Rb2SBr4 (I4/mmm) was studied in DFT (r2SCAN), where its theoretical direct band gap equals 2.162 eV.

hexagonal WO3 (P6/mmm) (+2.25% shear strain between [1-100] and [0001]) was studied in DFT-PBEsol, where its theoretical electronic band gap equals 0.57 eV. When WO3 (hexagonal, P6/mmm) is measured, the band gap is 2.74 eV (nanostructure, UV-vis diffuse reflectance).

Within hybrid DFT (HSE06), PbGe4O9 (C2) (+3.6% uniaxial strain along [100]) is found to have a theoretical direct band gap of 5.347 eV.

Within DFT-PBEsol, ULa6O12 (R-3, no. 148) (+1.5% (0001) biaxial strain) is found to have a lowest Γ-point phonon frequency excluding acoustic modes (imaginary reported as negative) of 85.17 cm^-1, a relative permittivity ε_r (electronic contribution, averaged over directions) of 4.679, a polarization-averaged long-wavelength refractive index of 2.163 and a n_e − n_o of -0.048.

Al3Ga4P4As3 (Imm2, no. 44) was studied in r²SCAN+SOC, where its theoretical direct band gap equals 1.434 eV.

NiPt2Rh3Fe2 (Pmm2, no. 25) was studied in DFT-PBEsol, where its degree of spin polarisation around E_F equals 5.82 % and its largest single-site spin moment (m_max) equals 2.451 μB.

Within PET-OMat-S (machine-learned potential), Ti2VMoC4 (C2/m) is found to have a volume of 9.9 A^3/atom.

Within DFT (LDA), Zr2Pd2InBi (I-42d) is found to have a theoretical electronic band gap of 0.43 eV.

Within DFT-PBEsol, double perovskite WCdBa2O6 (under 12 GPa pressure) is found to have a volume of 13.4 A^3/atom.

Fe2Si (P-3m1, no. 164) (+0.8% [0001] uniaxial strain) was studied in DFT (LDA), where its theoretical electronic band gap equals 0.00 eV.

Within DFT (LDA), Sb2Te3 (R-3m) is found to have an electronic DOS in a window of about ±0.2 eV centered on the Fermi energy of 0.285 states/eV per atom.

Within vdW-DF-cx, Sr2TeCl2 (R-3m) is found to have an elastic constant C13 of 18.50 GPa, an elastic constant C33 of 31.57 GPa, an elastic constant C44 of 14.49 GPa and a Poisson's ratio (Hill) of 0.293.

InFeRuNb (F-43m, no. 216) was studied in LAK, where its volume equals 16.0 A^3/atom.

Bi2Ga2Ca (P63/mmc, no. 194) was studied in MACE-MPA-0 (machine-learned potential), where its K_0 equals 36 GPa.

Al5IrNi2Co2 (P2/m, no. 10) was studied in SevenNet-l3i5 (machine-learned potential), where its volume equals 12.3 A^3/atom.

Within DFT-PBEsol, FeHgO (C2/m) (spins alternating (010) planes) (remark: doubtful: the cells may differ in a second way, such as a distortion that only some of them made, so their differences needn't come from the stated change) is found to have an electronic DOS in a window of about ±0.2 eV centered on the Fermi energy of 0.921 states/eV per atom and an energy relative to the ferromagnetically initialized state of 23.97 meV per Fe atom.